{"compound": "otavite (CdCO3)", "space_group": "R-3c", "method": "PET-OMAD-S (machine-learned potential)", "remark": "without LO-TO splitting", "highest optical phonon frequency at Γ [cm^-1]": 1378, "lab value": "highest zone-centre phonon 1393 cm⁻¹ (powder, Raman at ambient conditions)"}
{"compound": "Ga2AlSbAs2", "space_group": "I-4m2", "method": "PET-OMat-S (machine-learned potential)", "remark": "without LO-TO splitting", "highest optical phonon frequency at Γ [cm^-1]": 346}
{"compound": "ordered Ta0.5Nb0.5B", "space_group": "P-6m2", "method": "PET-MAD-S 1.6 (machine-learned potential)", "remark": "without LO-TO splitting", "highest optical phonon frequency at Γ [cm^-1]": 586}
{"compound": "MoPdSi2", "space_group": "P4/mmm", "method": "PET-OMat-S (machine-learned potential)", "remark": "without LO-TO splitting", "highest optical phonon frequency at Γ [cm^-1]": 300}
{"compound": "Li2CaPbO4", "space_group": "I-42m", "method": "DFT (PBEsol)", "remark": "without LO-TO splitting", "highest optical phonon frequency at Γ [cm^-1]": 536}
{"compound": "NaPCO", "space_group": "R3m", "method": "DFT (PBEsol)", "remark": "without LO-TO splitting", "highest optical phonon frequency at Γ [cm^-1]": 1798}
{"compound": "wurtzite aluminum nitride", "system": "at 2 GPa", "method": "DFT (PBEsol)", "remark": "without LO-TO splitting", "highest optical phonon frequency at Γ [cm^-1]": 726, "lab value": "AlN (F-43m): highest zone-centre phonon 646 cm⁻¹ (film, infrared spectroscopic ellipsometry)"}
{"compound": "α-tin", "system": "-3% biaxial strain in the (001) plane", "method": "DFT (PBEsol)", "remark": "without LO-TO splitting", "highest optical phonon frequency at Γ [cm^-1]": 192, "lab value": "Sn (alpha-Sn, diamond structure, Fd-3m): highest zone-centre phonon 197 cm⁻¹ (film, Raman spectroscopy)"}
{"compound": "B2 AgMg", "method": "DFT (PBEsol)", "remark": "without LO-TO splitting", "highest optical phonon frequency at Γ [cm^-1]": 210}
{"compound": "ordered Sc0.5In0.5N", "space_group": "I-42d", "method": "DFT (PBEsol)", "remark": "without LO-TO splitting", "highest optical phonon frequency at Γ [cm^-1]": 608}
{"compound": "ordered ZnS0.5Te0.5", "space_group": "P-4m2", "method": "PET-OMAD-S (machine-learned potential)", "remark": "without LO-TO splitting", "highest optical phonon frequency at Γ [cm^-1]": 265}
{"compound": "W2Nb2C3", "space_group": "I4/mmm", "method": "SevenNet-0 (machine-learned potential)", "remark": "without LO-TO splitting", "highest optical phonon frequency at Γ [cm^-1]": 585}
{"compound": "RuIrCuAg", "space_group": "P4mm", "method": "r2SCAN meta-GGA", "remark": "without LO-TO splitting", "highest optical phonon frequency at Γ [cm^-1]": 249}
{"compound": "In3CuAg", "space_group": "P3m1", "method": "SevenNet-l3i5 (machine-learned potential)", "remark": "without LO-TO splitting", "highest optical phonon frequency at Γ [cm^-1]": 138}
{"compound": "MoWCSi", "space_group": "P3m1", "method": "r2SCAN meta-GGA", "remark": "without LO-TO splitting", "highest optical phonon frequency at Γ [cm^-1]": 606}
{"compound": "HfNbC2", "space_group": "P4/mmm", "method": "DFT (PBE)", "remark": "without LO-TO splitting", "highest optical phonon frequency at Γ [cm^-1]": 622}
{"compound": "TiAu2Al", "space_group": "Fm-3m", "method": "PET-OMAD-S (machine-learned potential)", "remark": "without LO-TO splitting", "highest optical phonon frequency at Γ [cm^-1]": 227}
{"compound": "VWC2", "space_group": "P-6m2", "method": "DFT (PBEsol)", "remark": "without LO-TO splitting", "highest optical phonon frequency at Γ [cm^-1]": 744}
{"compound": "β-silicon carbide", "system": "at 10 GPa", "method": "GFN1-xTB (tight binding)", "remark": "without LO-TO splitting", "highest optical phonon frequency at Γ [cm^-1]": 737, "lab value": "SiC (3C (zinc blende), F-43m) at ambient pressure: highest zone-centre phonon 797.5 cm⁻¹ (292 K, FTIR reflectance)"}
{"compound": "FeSi-type ruthenium monosilicide", "method": "DFT (PBEsol)", "remark": "without LO-TO splitting", "highest optical phonon frequency at Γ [cm^-1]": 446}
{"compound": "A-type lanthana", "system": "-0.5% uniaxial strain along [11-20]", "method": "DFT (PBEsol)", "remark": "without LO-TO splitting", "highest optical phonon frequency at Γ [cm^-1]": 439, "lab value": "unstrained La2O3 (P-3m1): highest zone-centre phonon 408 cm⁻¹ (single crystal, Raman spectroscopy)"}
{"compound": "PbGe", "space_group": "F-43m", "system": "on the lattice of SnGe", "method": "PET-OMAD-S (machine-learned potential)", "remark": "without LO-TO splitting", "highest optical phonon frequency at Γ [cm^-1]": 207}
{"compound": "CuMgPdSn", "space_group": "F-43m", "method": "optB88-vdW", "remark": "without LO-TO splitting", "highest optical phonon frequency at Γ [cm^-1]": 250}
{"compound": "fluorite-type platinum dialuminide", "system": "at 4.5 GPa", "method": "r2SCAN meta-GGA", "remark": "without LO-TO splitting", "highest optical phonon frequency at Γ [cm^-1]": 314}
{"compound": "zinc-blende InP", "space_group": "F-43m", "system": "at 3 GPa", "method": "DFT (PBEsol)", "remark": "without LO-TO splitting", "highest optical phonon frequency at Γ [cm^-1]": 311, "lab value": "InP (F-43m): highest zone-centre phonon 304 cm⁻¹ (at room temperature, by Raman scattering, on a single crystal)"}
{"compound": "hcp Mg", "space_group": "P63/mmc", "system": "at 0.5 GPa", "method": "PET-OMAD-S (machine-learned potential)", "remark": "without LO-TO splitting", "highest optical phonon frequency at Γ [cm^-1]": 257, "lab value": "Mg (hcp, P63/mmc) at ambient pressure: highest zone-centre phonon 7.23 THz (290 K, Γ3+ mode, from force-constant fit to measured phonon data)"}
{"compound": "Al3PSb2", "space_group": "I-4m2", "system": "+3.38% shear strain between [001] and [100]", "method": "DFT (PBEsol)", "remark": "without LO-TO splitting", "highest optical phonon frequency at Γ [cm^-1]": 381}
{"compound": "rock-salt SrS", "space_group": "Fm-3m", "system": "+2.4% uniaxial strain along [111]", "method": "DFT (PBEsol)", "remark": "without LO-TO splitting", "highest optical phonon frequency at Γ [cm^-1]": 183, "lab value": "unstrained SrS (Fm-3m): zone-centre TO phonon 185 cm⁻¹"}
{"compound": "BGaP2", "space_group": "R3m", "method": "DFT (PBEsol)", "remark": "without LO-TO splitting", "highest optical phonon frequency at Γ [cm^-1]": 723}
{"compound": "Cu3Au-type Cu3Pt", "system": "-0.75% biaxial strain in the (111) plane", "method": "SevenNet-l3i5 (machine-learned potential)", "remark": "without LO-TO splitting", "highest optical phonon frequency at Γ [cm^-1]": 231}
{"compound": "PdAsSe", "space_group": "P213", "method": "PET-OMAD-S (machine-learned potential)", "remark": "without LO-TO splitting", "highest optical phonon frequency at Γ [cm^-1]": 222}
{"compound": "InAuPdSb", "space_group": "P3m1", "method": "PET-OMAD-S (machine-learned potential)", "remark": "without LO-TO splitting", "highest optical phonon frequency at Γ [cm^-1]": 191}